Calculated properties

| Formula | Symmetry | System | Theory | Remark | Result | experiment |
|---|---|---|---|---|---|---|
| CdAt2 | I-42d, no. 122 | - | DFT (r2SCAN) | - | heat of formation -0.84 eV/atom | - |
| TiCsO6Cl | P312, no. 149 | +1.2% isotropic strain within the (0001) plane | r²SCAN-L | - | energy relative to the unstrained structure 2.693 meV atom⁻¹; avg. in-plane stress (+ = tension) 2.642 GPa | - |
| Al9Y2La | R-3m, no. 166 | - | DFT (r2SCAN) | - | electron-phonon resistivity at 300 K 33.2 micro-ohm cm | - |
| Al2Nb3Ti3C4 | P-3m1, no. 164 | - | hybrid DFT (HSE06) | - | average volume per atom 12.9 Å³ per atom | - |
| InBiSb2Se6 | Imm2, no. 44 | - | HISS | - | average volume per atom 26.4 Å³ per atom | - |
| Al3BN4 | P-43m | +1% biaxial strain in the (110) plane | DFT-LDA | - | energy relative to the unstrained structure 3.025 meV atom⁻¹; avg. in-plane stress (+ = tension) 5.311 GPa | - |
| Cd2CaAs2 | I4/mmm, no. 139 | fixed CaAg2As2 cell | DFT (r2SCAN) | - | product of resistivity and electron mean free path along the c direction 15.97 10⁻¹⁶ Ω m² | - |
| GaSc2YC | P4/mmm, no. 123 | - | DFT (r2SCAN) | - | heat of formation -0.75 eV/atom | - |
| PtSnTiS6 | P3m1, no. 156 | - | PET-MAD-S 1.6+D3(BJ) (machine-learned potential) | without LO-TO splitting | maximum zone-center phonon frequency (no LO-TO splitting) 383 cm-1 | - |
| LaBaSi2Ge2 | P-3m1, no. 164 | - | DFT (r2SCAN) | - | e-ph resistivity at 300 K (I ∥ ab) 46.29 micro-ohm cm; ρc (phonon-limited, 300 K) 163.7 micro-ohm cm; dimensionless electron–phonon coupling λel-ph 1.089; electron mean free path at 300 K 3.098 nm | - |
| VH | Cccm | - | DFT (r2SCAN) | - | average volume per atom 7.8 Å³ per atom | - |
| FeWV4 | Cmmm, no. 65 | - | RPA@r²SCAN | - | heat of formation -0.11 eV/atom | - |
| Lu3As2Bi | P-3m1, no. 164 | - | HISS | - | calculated band gap 0.00 eV | - |
| Au2CuPd2Sn | R3m | - | hybrid DFT (HSE06) | - | heat of formation -0.19 eV/atom | - |
| ordered Ge0.2Si0.8C | Imm2, no. 44 | - | DFT (r2SCAN) | - | bulk modulus 219 GPa | - |
| Sr3SSe2 | P-3m1, no. 164 | - | DFT (PBEsol) | - | minimum optical phonon frequency ω_min at the Γ point (imaginary modes negative) 80.23 cm-1; mean high-frequency relative permittivity 5.231; long-wavelength refractive index n∞ averaged over polarisation directions 2.287; ne − no -0.004 | - |
| AlNi2Mg | Fm-3m, no. 225 | - | DFT (PBEsol) | - | density of states within about 0.2 eV of the Fermi energy 0.563 states/eV per atom; ⟨vF⟩ 5.630 10⁵ m/s; Hill-averaged shear modulus GH 56.76 GPa; E_VRH 149.2 GPa; elastic modulus C11 166.1 GPa; elastic modulus C12 118.1 GPa | - |
| Ir5Re | Cmmm, no. 65 | - | HSEsol | - | bulk modulus 421 GPa | - |
| Au4PdY | F-43m, no. 216 | - | DFT (r2SCAN) | - | density of states within about 0.2 eV of the Fermi energy 0.531 states/eV per atom; polarization-averaged intraband plasma energy 4.694 eV; ρ × λ (directional average) 13.64 10⁻¹⁶ Ω m² | - |
| KIrTe2 | P-3m1 | - | SevenNet-l3i5 (machine-learned potential) | without LO-TO splitting | maximum zone-center phonon frequency (no LO-TO splitting) 151 cm-1 | - |
| Ti2CuP3 | P-4m2, no. 115 | - | WC | - | calculated band gap 0.00 eV | - |
| AuNiBa2As2 | P-6m2, no. 187 | - | r²SCAN+rVV10 | - | heat of formation -0.91 eV/atom | - |
| MgMnCo2 | P4/mmm | -1.5% biaxial strain in the (001) plane | HSE03 | doubtful: it relaxed to a cell whose proportions differ from the given one's by over 8% | minimum optical phonon frequency ω_min at the Γ point (imaginary modes negative) 132.8 cm-1 | - |
| MgAg2SnS4 | P-42m | -3% biaxial strain in the (001) plane | rVV10 | - | energy relative to the unstrained structure 6.505 meV atom⁻¹; avg. in-plane stress (+ = tension) -1.454 GPa | - |
| CdAs2 | P43212 | - | DFT (r2SCAN) | doubtful: the k-mesh, or the interpolation on it, may be too coarse | mean high-frequency relative permittivity 10.71 | CdAs2 (I4122): electronic permittivity 10 (high-frequency reflectivity) |
| TiAs (titanium arsenide) | P-6m2, no. 187 | -1% isotropic strain within the (0001) plane | LDA+SOC | - | net magnetic moment μ 0.27 μ_B/atom | - |
| Sn3SeS5 | R3 | -0.75% uniaxial strain along [11-20] | rVV10 | - | energy relative to the unstrained structure 0.414 meV atom⁻¹; σ_uniaxial (tensile > 0) -0.733 GPa | - |
| GaNi2V | P4/mmm, no. 123 | - | PET-OMat-S (machine-learned potential) | - | average volume per atom 12.1 Å³ per atom | GaNi2V (Fm-3m): volume 12.23 Å³/atom (diffraction) |
| SnCsH | Ama2, no. 40 | - | DFT (r2SCAN) | - | heat of formation -0.27 eV/atom | - |
| CoPt3 | Pm-3m | - | optB86b-vdW+SOC | - | net magnetic moment μ 0.68 μ_B/atom | saturation moment per atom 0.7 μB |
| VMoCr2N4 | P3m1, no. 156 | - | DFT-LDA | - | average volume per atom 8.4 Å³ per atom | - |
| Mg2CdHgTe4 | P3m1 | -1% biaxial strain in the (0001) plane | hybrid DFT (HSE06) | without LO-TO splitting | maximum zone-center phonon frequency (no LO-TO splitting) 270 cm-1 | - |